| Compound | Symmetry | Theory | Heat of formation [eV atom⁻¹] | experimental value |
|---|---|---|---|---|
| B11 AgTi | P4/nmm, No. 129 | revPBE+D3 | -0.07 | formation enthalpy -3.199 kJ/mol (powder, direct synthesis calorimetry) |
| Nb2AlC MAX phase | P63/mmc | RPBE | -0.53 | - |
| Na₂MgC₂O₆ | R3̄, No. 148 | r2SCAN0 | -2.07 | - |
| GdSi | Pnma, No. 62 | vdW-DF3-opt2 | -0.82 | - |